tetragonal Ta₃Pb (space group I4̄2m, #121); hybrid DFT (HSE06); volume 19.9 Å³ per atom
orthorhombic Sn₂GeSi₅ (space group Amm2, #38); PET-MAD-S 1.6 (machine-learned potential); volume 23.9 Å³ per atom
rhombohedral Pb₃HgSTe₃ (space group R3m, #160); DFT-PBEsol; volume 29.7 Å³ per atom
triclinic Hg₂SnGeSb₃P (space group P1, #1), at a pressure of 4 GPa; DFT-PBEsol; volume 27.1 Å³ per atom
trigonal Hf₂Pt₃S₅Se₅ (space group P3m1, #156); rev-vdW-DF2; volume 21.1 Å³ per atom
MgSn2Se3 (space group C2/c); hybrid DFT (HSE06); volume 25.3 Å³ per atom
B11 TiAu (space group P4/nmm), -0.8% uniaxial strain along [001]; SCAN; volume 16.5 Å³ per atom [measured: unstrained TiAu (Pm-3m): volume 17.23 Å³/atom (diffraction)]
orthorhombic V₅Tl (space group Cmmm, #65); HISS+SOC; volume 14.3 Å³ per atom
tetragonal URh₂Si₂ (space group I4/mmm, #139); PET-OMat-S (machine-learned potential); volume 16.3 Å³ per atom [measured: volume 16.10 Å³/atom (diffraction)]
monoclinic FeCo₃Ni (space group P2₁/m, #11); DFT (r2SCAN); volume 11.0 Å³ per atom
hexagonal SrAg₄Zn (space group P6̄m2, #187), +1% isotropic strain within the (0001) plane; DFT-PBEsol; volume 20.6 Å³ per atom
monoclinic ZrTiPd₂Si₄ (space group Pm, #6), +0.75% isotropic strain within the (001) plane; DFT-PBEsol; volume 15.3 Å³ per atom
Cs2KHSe2O8 (space group C2/m); DFT-PBEsol; volume 18.2 Å³ per atom
cubic Ru₂FeAl (space group Fm3̄m, #225), +0.8% isotropic strain within the (110) plane; DFT-PBEsol (remark: not the ground state); volume 13.0 Å³ per atom
orthorhombic YNiGe₂ (space group Cmcm, #63), +1% isotropic strain within the (010) plane; DFT-PBEsol; volume 17.4 Å³ per atom
tetragonal ZrHf₂Al₄ (space group I4/mmm, #139); SevenNet-0 (machine-learned potential); volume 19.2 Å³ per atom
trigonal Ir₃AgCu₂ (space group P3m1, #156), -0.5% isotropic strain within the (101̄0) plane; MACE-MPA-0 (machine-learned potential); volume 14.2 Å³ per atom
monoclinic Pb₂Sn₂S₃Te (space group Cm, #8); DFT-PBEsol; volume 26.4 Å³ per atom
Zn3CdGa2N2O4 (space group P1); PET-MAD-S 1.6 (machine-learned potential); volume 12.3 Å³ per atom
C10H6N4O4 (space group Fmmm), at 0.5 GPa; HSE06+D3(BJ); volume 9.4 Å³ per atom [measured: C10H6N4O4 (Fmmm) at ambient pressure: volume 9.86 Å³/atom (293 K, diffraction)]
orthorhombic TaCd (space group Cmme, #67); OFR2; volume 18.8 Å³ per atom
tetragonal CoPd₄Ni₂Cu (space group P4mm, #99); MACE-MPA-0 (machine-learned potential); volume 13.5 Å³ per atom
Co3NiGe4 (space group Pm); DFT (r2SCAN); volume 13.0 Å³ per atom
monoclinic Ni₄Cu₃In₃ (space group P2/m, #10); BLYP; volume 16.2 Å³ per atom
rhombohedral BaSrTl₂I₆ (space group R3, #146), +3% uniaxial strain parallel to [0001]; PET-MAD-S 1.6+D3(BJ) (machine-learned potential); volume 49.1 Å³ per atom
YLuO3 (space group Pnma), +1.5% biaxial strain in the (100) plane; DFT (r2SCAN); volume 13.8 Å³ per atom
rhombohedral CdIn₂SiO₆ (space group R3, #146), +3% uniaxial strain parallel to [0001]; DFT-PBEsol; volume 11.4 Å³ per atom
trigonal Sr₃Mg₂Ag₂As₄ (space group P3̄m1, #164); hybrid DFT (HSE06); volume 25.1 Å³ per atom
orthorhombic TiVGe₄ (space group F222, #22), +2.4% isotropic strain within the (001) plane; DFT-PBEsol; volume 15.4 Å³ per atom
rhombohedral CoPdN₃ (space group R3c, #161); DFT-PBEsol; volume 9.4 Å³ per atom
scheelite strontium tungsten oxide, +3% uniaxial strain parallel to [110]; DFT-PBEsol; volume 14.6 Å³ per atom
monoclinic copper cadmium tin selenide (Cu₂CdSnSe₄) (space group C2, #5); rev-vdW-DF2; volume 20.7 Å³ per atom [measured: Cu2CdSnSe4 (I-42m): volume 24.26 Å³/atom (diffraction)]